First-principles data

[HISS] monoclinic Al2Si2S5O (#8): V/N = 17.3 Å³/atom
[r²SCAN] orthorhombic Sc3GaN4 (#47), +1.6% equibiaxial strain in (010): V/N = 11.2 Å³/atom
[GGA-PBEsol] rhombohedral potassium niobium oxide: V/N = 12.8 Å³/atom [observed: KNbO3 (P4mm): volume = 12.98 Å³/atom (diffraction)]
[WC] MgHgO2 (R-3m): V/N = 13.4 Å³/atom